DFT results

| Formula | Symmetry | System | Theory | Remark | Result | expt. |
|---|---|---|---|---|---|---|
| RbGaHf₂O₆ | No. 123 | +1.5% isotropic strain within the (110) plane | DFT (PBEsol) | doubtful: two programs disagree under PBEsol | elastic strain energy 6.205 meV per atom | - |
| RuIrNi₄Al₂C | No. 123 | - | r2SCAN meta-GGA | - | density of states within about 0.4 eV of the Fermi energy 0.609 states/eV per atom | - |
| Y4Ti3O12 | R-3 | - | DFT (PBEsol) | - | m_h* (harmonic average over directions) 0.989 m₀ | - |
| TiNb₂C₂ | No. 127 | - | r2SCAN meta-GGA | - | atomic volume 12 Å^3/atom | - |
| Zr₂CuAl | No. 123 | - | SOGGA | - | formation energy from the elements -0.3 eV atom⁻¹ | - |
| BaAu5Zn | I-4m2 | - | DFT (PBEsol) | - | formation energy from the elements -0.4 eV atom⁻¹ | - |
| CeFe₂In₃ | No. 191 | - | DFT-LDA | doubtful | net magnetic moment μ 0.0 Bohr magnetons per atom | - |
| Ba2InO3F | P4/nmm | - | HSE06 hybrid DFT | - | formation energy from the elements -2.7 eV atom⁻¹ | - |
| SrCaS₄ | No. 12 | - | B1WC | - | theoretical band gap E_g 1.5 eV | - |
| WAlCu | No. 107 | - | PET-OMat-S (machine-learned potential) | - | bulk elastic modulus 172 GPa | - |
| SrRh₂SiGe | No. 8 | - | r2SCAN meta-GGA | - | density ρ 7.054 g/cm³; average nearest-neighbor distance ⟨d_NN⟩ 2.557 Å; a-axis lattice constant 10.76 Å; cell parameter along the b axis 5.870 Å; cell parameter along the c axis 10.33 Å; β (conventional cell) 121.4 degrees | - |
| W₂NiPt | No. 123 | - | r2SCAN meta-GGA | - | density of states within about 0.4 eV of the Fermi energy 0.799 states/eV per atom; energy relative to the Pmmm ordering 2.690 meV per atom | - |
| 1T-SiTe2 | P-3m1 | +1.5% uniaxial strain along [11-20] | HISS | - | theoretical band gap E_g 0.0 eV | - |
| demicheleite-(Br) (bismuth thiobromide) | No. 62 | +2.4% isotropic strain within the (010) plane | r2SCAN+D3(BJ) | - | a-axis lattice constant 8.433 Å; cell parameter along the b axis 4.020 Å; cell parameter along the c axis 10.09 Å; density ρ 6.231 g/cm³; average nearest-neighbor distance ⟨d_NN⟩ 2.745 Å; min. Bi–1NN distance 2.605 Å | BiSBr (Pnma): a = 8.02, b = 4.01, c = 9.7 Å (diffraction, on the paper's own axes); unstrained BiSBr (Pnma): density = 6.83 g/cm³ (298 K, X-ray) |
| Co9B2Ge4 | I-42m | - | SevenNet-0 (machine-learned potential) | - | elastic modulus C44 40.46 GPa; Voigt-Reuss-Hill Poisson ratio ν_VRH 0.372; polycrystalline longitudinal sound velocity 5.470 km s⁻¹; S-wave velocity of the polycrystalline material 2.470 km s⁻¹; Debye characteristic temperature from elastic data 374.8 K | - |
| CePtSi | No. 194 | fixed CeNiSi cell | r2SCAN meta-GGA | - | average nearest-neighbor distance ⟨d_NN⟩ 2.587 Å; average distance from the Pt site to its 3 nearest neighbors 2.357 Å | - |
| zinc aluminate spinel | No. 227 | +3.6% isotropic strain within the (111) plane | HSE06 hybrid DFT | - | conduction-band effective mass 0.35 m₀ | - |
| SnMgSe2 | Pmc21 | on the lattice of PbMgSe2 | HSE06 hybrid DFT | - | theoretical minimum direct band gap 2.253 eV; m_h* (harmonic average over directions) 0.661 m₀ | - |
| LaCu₃P₂ | No. 164 | - | PET-OMat-S (machine-learned potential) | - | atomic volume 16 Å^3/atom | - |
| Ta₂CrOs | No. 123 | - | r2SCAN meta-GGA | - | formation energy from the elements -0.3 eV atom⁻¹ | - |
| In₂B₂NAs₃ | No. 38 | - | r2SCAN meta-GGA | - | d_max from N to its first coordination shell 1.493 Å | - |
| WCu3 | Fm-3m | -2.4% biaxial strain in the (001) plane | DFT (PBEsol) | - | mean Fermi speed 3.446 10⁵ m/s; elastic strain energy 0.740 meV per atom; mean in-plane normal stress in the tension-positive convention -0.073 GPa | - |
| antiperovskite Sr₃SnO | No. 221 | sheared by +1.5% between the [110] and [001] axes | r2SCAN meta-GGA | - | elastic strain energy 0.818 meV per atom; shear component of the stress tensor 0.630 GPa | - |
| P₃Se₃O₂ | No. 139 | - | r2SCAN+D3(BJ) | - | formation energy from the elements -0.1 eV atom⁻¹ | - |
| ZrTi₂Mo | No. 123 | - | r2SCAN meta-GGA | - | theoretical band gap E_g 0.0 eV | - |
| Hf₂VS₆ | No. 148 | 3 GPa | r2SCAN+D3(BJ) | doubtful: the run may have ended in a false, metastable or unconverged electronic or spin state | density of states within about 0.2 eV of the Fermi energy 0.477 states/eV per atom; electron spin polarization in an energy window around E_F 93.38 %; largest atomic spin magnetic moment 1.247 μB | - |
| CrN | I4/mmm | -2% biaxial strain in the (110) plane | r2SCAN meta-GGA | - | strain perpendicular to the (110) plane 0.588 % | - |
| TiNi₄Al₅ | No. 123 | +2% isotropic strain within the (001) plane | r2SCAN meta-GGA | - | a-axis lattice constant 2.916 Å; cell parameter along the c axis 15.06 Å; density ρ 5.414 g/cm³; average nearest-neighbor distance ⟨d_NN⟩ 2.525 Å; min. Al–1NN distance 2.489 Å; d_max from Al to its first coordination shell 2.496 Å | - |
| NbSnPt2S8 | P2/m | - | HSE06 hybrid DFT | - | density of states within about 0.4 eV of the Fermi energy 0.157 states/eV per atom | - |
| Cd2HgO3 | Imm2 | - | DFT (PBEsol) | - | formation energy from the elements -0.8 eV atom⁻¹ | - |
| VNb₂WSe₈ | No. 25 | - | rVV10 | doubtful | net magnetic moment μ 0.2 Bohr magnetons per atom | - |
| IrRhSi₂ | No. 11 | - | DFT (PBEsol) | - | atomic volume 14 Å^3/atom | - |